Calculated properties

crystal; symmetry; case; theory; remark; result; experiment
Tl2SnBr6; Fm-3m, no. 225; on the lattice of Tl2SnCl6; HSE06 hybrid DFT; -; calculated E_g (direct) 1.826 eV; -
RbTlLi2Cd2Te4; C222, no. 21; -; MN12-SX; -; calculated E_g (direct) 2.313 eV; -
Si2CAs4; Aea2, no. 41; -; rMS-RPBEl; doubtful: the gap is so narrow that the bands may be crossed or inverted; calculated E_g (direct) 0.709 eV; -
hafnon (HfSiO4); -; +1% biaxial strain in the (001) plane, other dimensions held; rev-vdW-DF2; -; calculated E_g (direct) 5.645 eV; -
Hf2PtS2Se4; Cm; +1% uniaxial strain along [001]; GW (G0W0@PBEsol); -; calculated E_g (direct) 1.598 eV; -
CBr4; I-42m, no. 121; at 2 GPa; SCAN+rVV10; -; calculated E_g (direct) 2.838 eV; -
PdS2O5; C2/c; -; r²SCANh; -; calculated E_g (direct) 1.944 eV; -
In2Al4P3Sb3; P3m1; -1% biaxial strain in the (0001) plane; HSE06 hybrid DFT; -; calculated E_g (direct) 0.289 eV; -
rocksaline MgWN2; -; +2% biaxial strain in the (0001) plane; mBJ; -; calculated E_g (direct) 1.873 eV; -
C6I6; P21/c; -; GW (G0W0@r²SCAN); -; calculated E_g (direct) 3.109 eV; -
ordered BaI1.5Br0.5; P-3m1, no. 164; -; SCAN0; -; calculated E_g (direct) 4.660 eV; -
TiGeO4; Cmmm, no. 65; -; PBE0; -; calculated E_g (direct) 3.510 eV; -
Ca2LaNbO6; P21/c, no. 14; -; HSE06 hybrid DFT; -; calculated E_g (direct) 5.060 eV; -
B1 AlN; -; -1% uniaxial strain along [110]; rSCAN; -; calculated E_g (direct) 6.535 eV; AlN (F-43m): smallest direct gap 5.93 eV (film, spectroscopic ellipsometry)
Rb2AgTlF6; C2/m, no. 12; -1% uniaxial strain along [100]; GLLB-SC; -; calculated E_g (direct) 3.210 eV; -
Ag2MoTe4; I-42m, no. 121; -; r²SCAN+rVV10; -; calculated E_g (direct) 0.584 eV; -
Ag3AsS4; I-42m; -; evGW@r²SCAN; -; calculated E_g (direct) 1.676 eV; -
In2ZrSnF10; C2/m, no. 12; -; r2SCAN meta-GGA; -; calculated E_g (direct) 2.828 eV; -
ZnGaAlSe2TeS; P1, no. 1; -; optB88-vdW; -; calculated E_g (direct) 1.584 eV; -
Sr2GeO2S2; C2/m; on the lattice of Sr2SnO2S2; DFT (PBEsol); -; calculated E_g (direct) 1.911 eV; -
MgHg2STe2; Cm; -; RS-DDH; -; calculated E_g (direct) 0.776 eV; -
Cs5AuO2S; P4/mmm, no. 123; -; B1WC; -; "calculated E_g (direct) 2.573 eV; optical transition energy (median) 8.205 eV"; -
ordered Cd0.25Zn0.75Se0.5Te0.5; Pmm2, no. 25; -; HSE06 hybrid DFT; -; calculated E_g (direct) 1.766 eV; -
C18H10S2; P21/c, no. 14; -; rVV10; -; calculated E_g (direct) 2.207 eV; -
Ba2SrI6; P-62m, no. 189; -1.6% uniaxial strain along [11-20]; DFT (PBEsol); -; calculated E_g (direct) 2.668 eV; -
ordered BaSn0.25Ge0.75O3; P1, no. 1; +1% biaxial strain in the (001) plane; GLLB-SC; -; calculated E_g (direct) 5.956 eV; -
CF5NS2; P-1, no. 2; +2% biaxial strain in the (100) plane, other dimensions held; rev-vdW-DF2; -; calculated E_g (direct) 2.750 eV; -
Hg2SiSe4; I-42m, no. 121; -; DD-RSH-CAM; -; calculated E_g (direct) 1.818 eV; -
rock-salt KBr; Fm-3m; -3% uniaxial strain along [111]; DFT (PBEsol); -; calculated E_g (direct) 4.282 eV; unstrained KBr (NaCl structure, Fm-3m): band gap 7.5 eV (approximate value)
C18H10Cl2O2S2; P-1; at 4.5 GPa; GW (G0W0@HSE06); -; calculated E_g (direct) 2.803 eV; C18H10Cl2O2S2 (P-1) at ambient pressure: optical gap 2.08 eV (295 K, optical spectroscopy)
C14H12O8S4; P-1, no. 2; -; GW (G0W0@r²SCAN); -; calculated E_g (direct) 2.925 eV; -
Cs2InH5; P4/mmm, no. 123; +2% uniaxial strain along [110]; DSH; -; calculated E_g (direct) 4.159 eV; -